DFT results

zinc metastannate (ZnSnO3) (R32), started as R3
functional: HSE06@PBE
theoretical bandgap: 3.00 eV
experiment: ZnSnO3 (phase not stated): band gap = 3.5 eV (1e+20 carriers per cm³)

NbW3CN3 (Cm), +3% biaxial strain in the (001) plane
functional: DFT-PBE
atomic volume: 11.0 Å^3/atom

ZnGaAlO4 (Imma)
functional: DFT-PBEsol
theoretical bandgap: 3.16 eV

Ca5OTe4 (I4/mmm)
functional: SevenNet-l3i5 (machine-learned potential)
incompressibility: 34 GPa

MgTaNbO6 (P-42_1m), -1.2% biaxial strain in the (001) plane
functional: DFT-PBEsol
elastic strain energy: 3.659 meV/atom
mean in-plane stress (negative in compression): -4.021 GPa

SrPt2As2 (P4/nmm), -3% biaxial strain in the (001) plane
functional: DFT-PBEsol
atomic volume: 19.1 Å^3/atom

NaBiF2Br2 (P4mm), +2% biaxial strain in the (001) plane
functional: SevenNet-l3i5 (machine-learned potential)
lowest ω_opt(Γ) (< 0 if imaginary): -44.04 cm^-1

ZrSiC2 (R3m), +1.5% biaxial strain in the (0001) plane
functional: GW (G0W0 from PBEsol)
theoretical bandgap: 1.48 eV

Ag4Mn3NiO8 (C2/m)
functional: PBE+U
heat of formation: -1.21 eV/atom

Sn2GePb5 (Pmm2)
functional: DFT-PBEsol
electronic density of states near the Fermi level (within about 0.2 eV): 0.214 states/eV per atom

LaRu4P12 (Im-3), -2.4% biaxial strain in the (111) plane
functional: PET-OMAD-S (machine-learned potential)
elastic strain energy: 19.10 meV/atom
mean in-plane stress (negative in compression): -8.607 GPa

ZrSi5C4Ge2 (R3)
functional: DFT (r2SCAN)
atomic volume: 14.0 Å^3/atom

Cr3MnS4 (P2/m)
functional: DFT (r2SCAN)
remark: not the ground state
electronic density of states near the Fermi level (within about 0.2 eV): 0.552 states/eV per atom
spin polarization ratio near the Fermi energy: -6.63 %
highest spin magnetic moment among all atomic sites: 3.690 μB

MgCd2Zn3O6 (C222), +4.5% shear strain between [100] and [010]
functional: DFT-PBE
elastic strain energy: 4.580 meV/atom
shearing stress (τ): 2.358 GPa

iron(II) sulfide (FeS) (P6_3mc)
functional: DFT-PBE
remark: doubtful
atomic volume: 15.1 Å^3/atom
experiment: FeS (P-62c): volume = 15.10 Å³/atom (diffraction)

open-framework silicon (Si24)
functional: DFT-PBEsol
theoretical bandgap: 0.40 eV
experiment: band gap = 1.3 eV (Si24, orthorhombic, direct, approximate value)

2H-tungsten diselenide, -3% uniaxial strain along [0001]
functional: HSE06@PBE
theoretical bandgap: 1.10 eV
experiment: unstrained WSe2 (2H, P63/mmc): band gap = 1.3 eV (time-resolved ARPES)

CoPt2Ni (R3m)
functional: PET-OMat-S (machine-learned potential)
heat of formation: -0.01 eV/atom

aluminum nitride (AlN) (Fm-3m), -1% biaxial strain in the (111) plane
functional: DFT-PBEsol
lowest ω_opt(Γ) (< 0 if imaginary): 487.2 cm^-1
average electronic part of the relative permittivity: 5.096
orientationally averaged refractive index in the long-wavelength limit: 2.257
Δn (ne − no): 0.015
experiment: unstrained AlN (P63mc): electronic permittivity = 4.6; unstrained AlN (wurtzite, P63mc): refractive index = 2.25 (at 400 nm)

cubic silicon nitride, -0.5% biaxial strain in the (001) plane
functional: GFN1-xTB (tight binding)
theoretical bandgap: 4.54 eV
experiment: unstrained Si3N4 (Fd-3m): band gap = 4.85 eV (powder, soft X-ray emission and absorption)

Sr2TiTaO6 (P4/mmm), -1.5% uniaxial strain along [100]
functional: MACE-MPA-0 (machine-learned potential)
elastic strain energy: 2.756 meV/atom
axial stress under uniaxial loading (tensile positive): -4.661 GPa

GaInAsBi (P3m1), +2% biaxial strain in the (11-20) plane, other dimensions held
functional: DFT (LDA)
theoretical bandgap: 0.00 eV

Cd2PI (R3m)
functional: PBE+D3(BJ)
C44: 1.12 GPa

RuNi2Cu (P-6m2)
functional: WC
theoretical bandgap: 0.00 eV

Li2TaSbO6 (R3)
functional: PET-OMat-S (machine-learned potential)
atomic volume: 10.7 Å^3/atom

MnFeCoNi5 (Pmm2)
functional: DFT-PBEsol
lattice parameter a: 3.474 Å
lattice constant b: 3.531 Å
lattice parameter c: 6.972 Å
mass density: 8.993 g cm⁻³
average nearest-neighbour interatomic distance: 2.448 Å
minimum distance from Fe to its nearest neighbors: 2.419 Å

Mg4As2S (P4/mmm)
functional: MACE-MPA-0 (machine-learned potential)
incompressibility: 52 GPa

GaAl4P5 (Imm2), at 0.5 GPa
functional: HSE06@PBE
theoretical smallest valence-to-conduction band gap at the same k-point: 2.330 eV

InGaAlAs3 (Cm)
functional: DFT-PBE
theoretical bandgap: 0.55 eV

Ta2InSnS4 (P-6m2)
functional: PET-MAD-S 1.6 (machine-learned potential)
atomic volume: 21.0 Å^3/atom

Nb2SiS (Imm2)
functional: SevenNet-0 (machine-learned potential)
remark: without LO-TO splitting
top zone-centre optical mode: 360 cm^-1

AgCuS (Cmcm)
functional: DFT (r2SCAN)
remark: without LO-TO splitting
top zone-centre optical mode: 302 cm^-1